{"compound": "Ba1 Be1 Cl4", "space_group": "C2/m", "method": "r2SCAN+rVV10", "V/N [Å^3/atom]": 26}
{"compound": "pyrite-type SiP2", "space_group": "Pa-3", "measured": "volume = 15.28 Å³/atom (diffraction)", "method": "HSE06", "V/N [Å^3/atom]": 15}
{"compound": "Cu1 Ge3 La1", "space_group": "I4mm", "method": "r²SCAN", "V/N [Å^3/atom]": 20}
{"compound": "Al2 O8 P1 V1", "space_group": "C2", "method": "PBE0", "V/N [Å^3/atom]": 18}
{"compound": "Nb2 Sb3 Sn1", "space_group": "Fmm2", "method": "r2SCAN+rVV10", "V/N [Å^3/atom]": 22}
{"compound": "Sb1 Si1 Ta1", "space_group": "P4/nmm", "method": "r²SCAN", "V/N [Å^3/atom]": 18}
{"compound": "Ag4 Na1 Sr1", "space_group": "F-43m", "method": "r²SCAN", "V/N [Å^3/atom]": 22}
{"compound": "Hg1 Ra1 S1 Te1", "space_group": "Cmc2_1", "method": "vdW-DF-cx", "V/N [Å^3/atom]": 33}